* ordered Ta$_{0.5}$Nb$_{0.5}$Ru (P4mm, no. 99): PET-OMat-S (machine-learned potential) lowest zone-center optical phonon frequency (negative if imaginary) 24.17 cm^-1
* Bi$_2$RuFeO$_6$ (P4/mmm, no. 123): SevenNet-0 (machine-learned potential) lowest zone-center optical phonon frequency (negative if imaginary) -270.4 cm^-1
* Mg$_3$CdZn$_2$Se$_6$ (P3m1, no. 156): MACE-MPA-0 (machine-learned potential) lowest zone-center optical phonon frequency (negative if imaginary) 25.59 cm^-1
* low cristobalite (silicon(IV) oxide): DFT-PBEsol lowest zone-center optical phonon frequency (negative if imaginary) 45.06 cm^-1, average electronic part of the relative permittivity 2.253 [measured: electronic permittivity 2.2 (along c)]
* Cu4Sn2SiGeO12 (R3): MACE-MPA-0 (machine-learned potential) lowest zone-center optical phonon frequency (negative if imaginary) 85.83 cm^-1
* WMo2 (P-3m1): AM05 lowest zone-center optical phonon frequency (negative if imaginary) 178.8 cm^-1
* GeZr3O8 (P-4m2): MACE-MPA-0 (machine-learned potential) lowest zone-center optical phonon frequency (negative if imaginary) -136.7 cm^-1
* ScBN$_2$ (P4/mmm, no. 123), P = 6 GPa: SevenNet-0 (machine-learned potential) lowest zone-center optical phonon frequency (negative if imaginary) -894.7 cm^-1
* rutile (titanium(IV) oxide), +1% (001) biaxial strain, out-of-plane dimension fixed: DFT (LDA) lowest zone-center optical phonon frequency (negative if imaginary) 75.30 cm^-1
* W$_2$MoSi$_6$ (C222, no. 21), under biaxial strain of +2.4% in the (100) plane: DFT-PBEsol lowest zone-center optical phonon frequency (negative if imaginary) 141.9 cm^-1
* Pb$_3$HfZrNbO$_9$ (P3m1, no. 156): MACE-MPA-0 (machine-learned potential) lowest zone-center optical phonon frequency (negative if imaginary) 18.91 cm^-1
* silver(I) nitrite (AgNO$_2$) (Imm2, no. 44), +2.4% [100] uniaxial strain: rVV10 lowest zone-center optical phonon frequency (negative if imaginary) 50.36 cm^-1
* InSc$_3$O$_6$ (Cm, no. 8): SevenNet-l3i5 (machine-learned potential) lowest zone-center optical phonon frequency (negative if imaginary) 64.94 cm^-1
* Li2CdPd (Fm-3m): DFT-PBEsol lowest zone-center optical phonon frequency (negative if imaginary) 96.24 cm^-1
* AlCu (R-3m, no. 166), ε = +2.4% along [0001], all other strain components zero: DFT-PBEsol lowest zone-center optical phonon frequency (negative if imaginary) 158.8 cm^-1
* ordered CuIn$_{0.5}$Al$_{0.5}$O$_2$ (P-3m1, no. 164): DFT (LDA) lowest zone-center optical phonon frequency (negative if imaginary) 36.56 cm^-1
* ordered ZnSe$_{0.5}$Te$_{0.5}$ (P3m1, no. 156), +3% [0001] uniaxial strain: DFT-PBE lowest zone-center optical phonon frequency (negative if imaginary) 45.83 cm^-1
* trigonal tellurium, +3.6% [0001] uniaxial strain: r2SCAN+rVV10 lowest zone-center optical phonon frequency (negative if imaginary) 83.69 cm^-1
* LaYAl$_2$O$_6$ (P-3m1, no. 164): MACE-MPA-0 (machine-learned potential) lowest zone-center optical phonon frequency (negative if imaginary) 98.60 cm^-1
* BaPbZr$_2$O$_6$ (Pmm2, no. 25): MACE-MPA-0 (machine-learned potential) lowest zone-center optical phonon frequency (negative if imaginary) 41.00 cm^-1
* alpha-gallium mononitride, +1.5% (0001) biaxial strain, out-of-plane dimension fixed: r2SCAN+D3(BJ)-ATM lowest zone-center optical phonon frequency (negative if imaginary) 143.9 cm^-1, average electronic part of the relative permittivity 5.528, long-wavelength refractive index n$_∞$ averaged over polarisation directions 2.351 [measured: unstrained GaN (hexagonal, P63mc): electronic permittivity 5.35 (298 K), refractive index 2.4]
* ordered Ge$_{1.5}$Si$_{1.5}$N$_4$ (P-6, no. 174): DFT (r2SCAN) lowest zone-center optical phonon frequency (negative if imaginary) 145.6 cm^-1
* Ti2V2CN (I-4m2): PET-OMat-S (machine-learned potential) lowest zone-center optical phonon frequency (negative if imaginary) 150.2 cm^-1
* ZrSiC$_2$ (R3m, no. 160): DFT (r2SCAN) lowest zone-center optical phonon frequency (negative if imaginary) 143.9 cm^-1, average electronic part of the relative permittivity 12.36, long-wavelength refractive index n$_∞$ averaged over polarisation directions 3.515